Computed values

DFT (LDA) predicts that Ge3Si7Sn2 [Cm, no. 8] has a density of states N(E) averaged over approximately EF ± 0.4 eV of 0.154 states/eV per atom. SevenNet-l3i5 (machine-learned potential) gives Al3Ga2In2P7 [I-4m2, no. 119] (remark: without LO-TO splitting) a highest-frequency Γ mode without LO–TO splitting of 412 cm-1. PBE+D3(BJ) predicts that Ba3P2SZn [P4/mmm, no. 123] (P = 0.5 GPa) has a lowest zone-center optical phonon frequency (negative if imaginary) of 25.42 cm-1. DFT-PBE gives PtSi4TiZr2 [Pm, no. 6] a density of states N(E) averaged over approximately EF ± 0.2 eV of 0.456 states/eV per atom. DFT-PBEsol predicts that yttrium monoaluminate (YAlO3) [R-3c, no. 167] has a cell parameter a of 5.257 angstrom, a c of 12.60 angstrom, a ρ of 5.417 g cm⁻³, a mean nearest-neighbour distance of 1.956 angstrom, a d_min(Y–first shell) of 2.230 angstrom and a longest Y bond length in the first coordination shell of 2.230 angstrom. Experiment gives YAlO3 (orthorhombic perovskite, Pnma) a density of 5.35 g/cm³. DFT-PBE gives CuPtSn2 [Pnnm, no. 58] (+3% equibiaxial strain in (001), other strain components zero) (remark: doubtful) a mean biaxial stress (tension positive) of 5.560 GPa. PET-MAD-S 1.6 (machine-learned potential) predicts that ordered AlP0.5As0.5 [R3m, no. 160] (P = 1 GPa) has a mean atomic volume of 21.4 Å3/atom. DFT-PBE predicts that MnFePt [Fmm2] (-4.5% uniaxial strain along [001]) has a longest Fe bond length in the first coordination shell of 2.747 angstrom and a mean transverse strain ε_trans of 1.956 %. DFT-PBE predicts that Ag5O6Pb2 [P-31m, no. 162] (uniaxial strain ∥ [0001]: -2.4%) has a mean atomic volume of 15.8 Å3/atom. Experiment gives unstrained Ag5O6Pb2 (P-31m) a volume of 15.13 Å³/atom (diffraction). PBE+D3(BJ) gives SSeTe4Zn6 [C222, no. 21] a mean atomic volume of 26.4 Å3/atom. MACE-MPA-0+D3(BJ) (machine-learned potential) gives Mg2ScGa3O8 [Cm] a mean atomic volume of 11.1 Å3/atom. HSEsol gives a sheet of GeSe (+3% biaxial strain in its plane) an ionisation energy of 5.05 eV.